Computed values

| crystal | space group | system | functional | remark | result | experimental value |
|---|---|---|---|---|---|---|
| orthorhombic AlB7N8 | Pmm2, no. 25 | at 2 GPa | PBE+D3(BJ) | - | d_max from B to its first coordination shell 1.508 Å; volumetric strain -5.429 % | - |
| In2S3 | I41/amd | -1.5% biaxial strain in the (001) plane | DFT-LDA | - | atomic volume 22.8 Å³ per atom | unstrained In2S3 (I41/amd): volume 23.49 Å³/atom (293 K, diffraction) |
| trigonal ordered Ga0.5Al0.5As0.5Sb0.5 | P3m1, no. 156 | -1% biaxial strain in the (0001) plane | PET-MAD-S 1.6 (machine-learned potential) | - | atomic volume 25.7 Å³ per atom | - |
| Sb2SeTe2 | - | two-dimensional structure | DFT-LDA | - | direction-averaged hole mass m_h (harmonic mean) 0.529 m0 | - |
| tetragonal Ta2S5 | I4/mmm, no. 139 | - | GGA-PBEsol | - | atomic volume 33.4 Å³ per atom | - |
| SnSiO4 | P2 | +0.75% uniaxial strain along [010] | GGA-PBEsol | - | atomic volume 14.9 Å³ per atom | - |
| layered cesium antimony iodide | - | - | GGA-PBE | without LO-TO splitting | maximum zone-center phonon frequency (no LO-TO splitting) 158 1/cm | highest zone-centre phonon 166.3 cm⁻¹ (layered polymorph, powder, 300 K, Raman spectroscopy) |
| orthorhombic ordered In0.5Ga0.5P0.5Sb0.5 | Pmm2, no. 25 | -2.4% biaxial strain in the (001) plane | GGA-PBE | - | atomic volume 27.4 Å³ per atom | - |
| monoclinic lutetium pyrosilicate | C2/m, no. 12 | - | PET-OMat-S+D3(BJ) (machine-learned potential) | without LO-TO splitting | maximum zone-center phonon frequency (no LO-TO splitting) 1093 1/cm | - |
| GaBPAs | R3m | - | GGA-PBEsol | - | DOS near E_F (about ±0.2 eV) 0.071 states/eV per atom | - |
| orthorhombic Cu6InBi | Pmm2, no. 25 | - | DFT-LDA | - | DOS near E_F (about ±0.2 eV) 0.270 states/eV per atom | - |
| rhombohedral ordered MgS0.2Te0.8 | R3m, no. 160 | - | PET-OMat-S (machine-learned potential) | - | softest optical mode frequency at q = 0 (negative if unstable) 25.25 1/cm | - |
| tetragonal RbMg2AsSe | I-4m2, no. 119 | on the lattice of RbCd2AsSe | BLYP | - | average electron effective mass 0.12 m0 | - |
| monoclinic PdNi7Si8 | Pm, no. 6 | -0.5% biaxial strain in the (010) plane | GGA-PBE | - | DOS near E_F (about ±0.4 eV) 0.298 states/eV per atom; strain-induced change in total energy 0.307 meV per atom; average of the two in-plane principal stresses (tension taken as positive) -0.656 GPa | - |
| TiO2 | P3121 | - | GGA-PBEsol | - | a-axis length 5.708 Å; unit-cell parameter c 6.269 Å; density ρ 2.249 g/cm3; mean NN distance 1.807 Å; shortest distance between titanium and a neighbouring atom 1.807 Å | TiO2 (rutile, P42/mnm): density 4.17 g/cm³ |
| rhombohedral Zr5Al2C3 | R-3m, no. 166 | -1.6% uniaxial strain along [0001] | GGA-PBEsol | - | average transverse strain 0.325 % | - |
| orthorhombic Pb3ZrTi2O9 | Cmmm, no. 65 | at 6 GPa | GGA-PBEsol | - | average electron effective mass 0.67 m0 | - |
| Ni | Fm-3m | - | GGA-PBE | - | total magnetic moment per atom 0.64 μB/atom | saturation moment per atom 0.605 μB (0 K, absolute saturation) |
| tetragonal CsInHf2O6 | P4/mmm, no. 123 | at 9 GPa | GGA-PBEsol | - | computed band-gap energy 0.30 eV | - |
| rhombohedral LuAP | R-3c, no. 167 | - | HSEsol | - | computed minimum direct band gap 6.835 eV | - |
| orthorhombic MoRu3 | Imm2, no. 44 | +0.75% uniaxial strain along [001] | PET-OMat-S (machine-learned potential) | - | atomic volume 14.3 Å³ per atom | - |
| orthorhombic CuInF4 | Cmmm, no. 65 | +3.6% shear strain between [010] and [100] | PBE+U | - | total magnetic moment per atom 0.02 μB/atom | - |
| Pb3Ti2O7 | I4/mmm | on the lattice of Pb3Zr2O7 | r2SCAN meta-GGA | doubtful | direction-averaged hole mass m_h (harmonic mean) 2.462 m0 | - |
| cubic Li2CuBi | Fm-3m, no. 225 | - | DFT-LDA | - | DOS near E_F (about ±0.2 eV) 0.331 states/eV per atom; Fermi-surface average of v_F 7.350 10⁵ m/s | - |